DFT results

Formula	Symmetry	Case	Method	Remark	Result	observed
AuCoSe2	No. 38	-	PBE	-	DOS within ~0.4 eV of EF 0.786 states/eV per atom; spin polarization P close to the Fermi level -47.54 %; largest atomic spin magnetic moment 2.015 μ_B	-
RhCo3	No. 187	-	PBE	-	formation energy 0.1 eV per atom	-
MoReSe4	No. 187	at 4.5 GPa	r2SCAN+rVV10	-	DOS within ~0.2 eV of EF 0.540 states/eV per atom	-
HgMnTe2	P-4m2	-	SCAN	-	magnetic moment 0.0 μB/atom	-
NaAuO	No. 67	on the lattice of InAuO	PBEsol	-	⟨dNN⟩ 2.115 Å; ⟨d⟩ from the Na site to its 2 NNs 2.334 Å	-
MnVO4	No. 14	+1.6% biaxial strain in the (010) plane	LDA	-	DOS within ~0.4 eV of EF 0.501 states/eV per atom; spin polarization P close to the Fermi level 7.42 %; largest atomic spin magnetic moment 2.826 μ_B	-
AgScSe2	I41/amd	-	PBE	-	average volume per atom 23 Å³ per atom	-
ordered W0.5Mo0.5S2	No. 187	at 1 GPa	HSE06	-	theoretical direct gap Eg,dir 2.045 eV	W0.5Mo0.5S2 (alloy, P63/mmc) at ambient pressure: smallest direct gap 1.92 eV (80 K, reflectance)
Cs2AgGaF6	No. 225	-	PBE	-	VRH shear modulus G 16.18 GPa; aggregate Young's modulus Y (VRH) 43.43 GPa; elastic stiffness c11 64.09 GPa; elastic stiffness c12 36.83 GPa; elastic stiffness c44 18.14 GPa	-
ordered KCl0.5Br0.5	No. 12	-	r2SCAN	-	direction-averaged hole mass mh (harmonic mean) 1.751 mₑ	-
CuPt-ordered InAs0.5Sb0.5	-	+3.6% shear strain between [1-100] and [11-20]	LDA	-	strain-induced change in total energy 2.998 meV atom⁻¹; σ_shear 0.902 GPa	-
WCoSi	No. 38	-0.8% uniaxial strain along [010]	PBE	-	length of lattice vector a 7.580 Å; lattice constant b 4.805 Å; length of lattice vector c 8.109 Å; calculated density 12.18 g cm⁻³; ⟨dNN⟩ 2.422 Å; shortest Co nearest-neighbour distance 2.254 Å	-
AgCuS (silver copper sulfide)	No. 62	+0.5% uniaxial strain along [010]	PBE	-	length of lattice vector a 8.328 Å; lattice constant b 4.045 Å; length of lattice vector c 6.625 Å; calculated density 6.057 g cm⁻³; ⟨dNN⟩ 2.332 Å; shortest Cu nearest-neighbour distance 2.259 Å	unstrained AgCuS (stromeyerite, Cmcm): density 6.33 g/cm³ (calculated from X-ray cell)
ordered InSe0.5S0.5	No. 156	at 4.5 GPa	rev-vdW-DF2	-	electron effective mass m* 0.09 mₑ	-
BiSbGa2Te6	-	sheet, +6% biaxial strain in its plane	GLLB-SC	-	electron effective mass m* 0.20 mₑ	-
Zn2NBr	-	sheet, on the lattice of Zn2NCl	WC	doubtful	E_vac − E_CBM 3.6 eV	-
L10 NiFe	P4/mmm	+1.5% biaxial strain in the (001) plane	PBEsol	-	length of lattice vector a 2.520 Å; length of lattice vector c 3.479 Å; calculated density 8.607 g cm⁻³; ⟨dNN⟩ 2.490 Å; shortest Ni nearest-neighbour distance 2.490 Å; longest Ni bond length in the first coordination shell 2.520 Å	unstrained NiFe (tetrataenite, P4/mmm): density 8.275 g/cm³ (calculated from cell); unstrained NiFe (tetrataenite, tetraauricupride type, P4/mmm): a = 2.533, c = 3.582 Å (primitive tetragonal cell, Z=1)
AgCuAu2Sn2	No. 71	+2% biaxial strain in the (010) plane	PBE	-	longest Sn bond length in the first coordination shell 3.120 Å; εzz (z normal to the (010) plane) -2.702 %	-
diamond-cubic Ge	Fd-3m	-	rev-vdW-DF2	-	average volume per atom 24 Å³ per atom	volume 22.63 Å³/atom (diffraction)
YScGaN3	No. 8	-	PBEsol	-	calculated density 5.738 g cm⁻³; ⟨dNN⟩ 2.149 Å; length of lattice vector a 14.18 Å; lattice constant b 3.225 Å; length of lattice vector c 6.407 Å; interaxial angle β in the conventional cell 104.0 deg	-
LiSrZrNbO6	No. 216	-	optB88-vdW	-	electron effective mass m* 0.49 mₑ	-
HfGe2SiO8	C2	-	HSE06@PBE	-	theoretical energy band gap 6.2 eV	-
Ca3BN2Br3	No. 155	+2% biaxial strain in the (0001) plane	PET-MAD-S 1.6 (machine-learned potential)	-	average volume per atom 26 Å³ per atom	-
Na12Au2CuAgO8	No. 38	-	HSE06	-	theoretical direct gap Eg,dir 2.951 eV	-
MoP (molybdenum phosphide)	No. 109	-	MACE-MPA-0 (machine-learned potential)	-	lowest q = 0 optical phonon frequency ν_opt (minus sign if imaginary) 143.1 cm-1	-
ordered Si0.5Ge0.5	No. 156	+2% biaxial strain in the (0001) plane	GFN1-xTB (tight binding)	-	strain-induced change in total energy 8.875 meV atom⁻¹; mean in-plane stress (negative in compression) 2.970 GPa	-
hcp lanthanum	No. 194	-1.6% biaxial strain in the (0001) plane	revPBE+D3(BJ)	-	DOS within ~0.2 eV of EF 1.752 states/eV per atom; average electron speed at the Fermi level 4.022 10⁵ m/s; mean in-plane stress (negative in compression) -0.909 GPa	-
NbW3O8	No. 8	-	r2SCAN	-	average volume per atom 12 Å³ per atom	-
L12 MgAg3	-	-	r2SCAN+rVV10	-	average volume per atom 17 Å³ per atom	volume 17.34 Å³/atom (diffraction)
YAl2InN4	No. 10	-	PBEsol	-	direction-averaged hole mass mh (harmonic mean) 0.576 mₑ; VRH shear modulus G 123.8 GPa; aggregate Young's modulus Y (VRH) 309.1 GPa; ν_VRH 0.248; longitudinal wave speed cL in a polycrystal 7.840 km/s	-
rhombohedral RbGeI3	R3m	-1.5% biaxial strain in the (10-10) plane	vdW-DF-cx	doubtful: the k-mesh, or the interpolation on it, may be too coarse	strain-induced change in total energy 1.643 meV atom⁻¹	-
MnPt2Ni9	No. 65	-	LDA	-	DOS within ~0.4 eV of EF 1.517 states/eV per atom; spin polarization P close to the Fermi level -28.27 %; largest atomic spin magnetic moment 3.084 μ_B	-